First-principles data

PBE run on (001) rock salt zirconium mononitride surface (space group Fm3̄m), 4.6 Å thick finished: work function = 2.5 eV; vs expt.: ZrN (Fm-3m): work function 3.9 eV
PBE run on (010) NbW₂ surface (space group Fmmm), 11.4 Å thick finished: work function = 4.7 eV
PBEsol run on (110) Hf₂Pd surface (space group I4/mmm), 11.5 Å thick finished: work function = 4.0 eV
PBE+D3(BJ) run on (112̄0) CuZnSe₂ surface (space group R3m), 5.8 Å thick finished: work function = 5.6 eV
PBE run on (001) WMo₂ surface (space group Fmmm), 6.7 Å thick finished: work function = 4.6 eV
RPBE run on rock-salt HfC (space group Fm-3m), (001) surface, 11.6 Å film finished: work function = 3.7 eV; vs expt.: HfC (Fm-3m): work function 3.4 eV
vdW-DF-cx run on B19 MoIr (space group Pmma), (001) surface, 9.6 Å film finished: work function = 4.9 eV
r2SCAN run on (100) Ti₃MoN₂ surface (space group Imm2), 6.2 Å thick finished: work function = 3.7 eV
r2SCAN run on (010) Sc₂Nb₂AuAg surface (space group Cm), 4.5 Å thick finished: work function = 3.6 eV
SCAN run on 1T-tantalum(IV) sulfide, free-standing 2D crystal, 4L finished: work function = 5.2 eV; vs expt.: TaS2 (P-3m1): work function 5.2 eV
PBEsol run on (001) Co₂GeSi surface (space group P2₁), 13.7 Å thick finished: work function = 4.6 eV
PBEsol run on (100) Rb₂PdAgF₆ surface (space group I4/mmm), 6.1 Å thick finished: work function = 5.4 eV
PBEsol run on HfRu, (110)-cut slab, thickness of about 11 Å, with substitution of the outermost Hf by Nb finished: work function = 4.6 eV
PBE+D3(BJ) run on TaSn₂S₃Se₃ (space group Cm), free-standing 2D crystal, 1 monolayer (remark: doubtful) finished: work function = 5.4 eV
LDA run on WGeSi, (010)-cut slab, film thickness ca. 8 Å, Miller indices {001} in the underlying tetragonal lattice, Pt substitution at the outermost Ge positions finished: work function = 4.9 eV
r2SCAN run on Hf2CN (space group Pmmn), (010) surface, 4.6 Å film finished: work function = 2.3 eV
PBEsol run on (100) titanium monosilicide surface (space group Cmmm), 3.6 Å thick finished: work function = 3.9 eV
revPBE run on (001) rock salt hafnium mononitride surface, 13.6 Å thick finished: work function = 1.8 eV; vs expt.: HfN (Fm-3m): work function 3.7 eV
vdW-DF run on (010) PtPdSi₂ surface (space group Pmn2₁), 5.5 Å thick finished: work function = 4.9 eV
PBE run on (100) Si₅C surface (space group Imm2), 7.1 Å thick finished: work function = 4.9 eV
WC run on (101) C16 Zr₂Fe surface, 8.3 Å thick finished: work function = 3.2 eV
PW91 run on Ti (space group Fm-3m), (110) surface, 7.2 Å film finished: work function = 3.3 eV; vs expt.: Ti (hcp, P63/mmc): work function 4.33 eV
r2SCAN+D3(BJ)-ATM run on CuHFCl (space group R3m), free-standing 2D crystal, 3L (remark: doubtful) finished: work function = 9.6 eV
r2SCAN run on (100) Fe₆AlAsN₂ surface (space group I4̄2m), 10.4 Å thick (remark: doubtful) finished: work function = 4.1 eV
r2SCAN run on TaMoSe₄ (space group Cm), free-standing 2D crystal, 2L finished: work function = 5.6 eV
PBEsol run on (101̄0) Ta₂NbC₃ surface (space group P3̄m1), 8.2 Å thick finished: work function = 4.3 eV
PBE+D3(BJ) run on MgIn2Sb (space group Cm), (010) surface, 4.1 Å film finished: work function = 4.2 eV
optB88-vdW run on (010) Ni₂AlAs surface (space group Pmc2₁), 5.7 Å thick finished: work function = 4.7 eV
PBE run on (100) PdSeS surface (space group Pca2₁), 5.7 Å thick finished: work function = 4.9 eV
rev-vdW-DF2 run on 1T-CrTe2 (space group P-3m1), sheet, 1 layer finished: work function = 5.3 eV
LDA run on rhombohedral ZnIn2S4 (space group R3m), sheet, 1 layer (remark: doubtful) finished: work function = 4.6 eV
rev-vdW-DF2 run on (110) fluorite-type platinum dialuminide surface, 12.5 Å thick finished: work function = 4.7 eV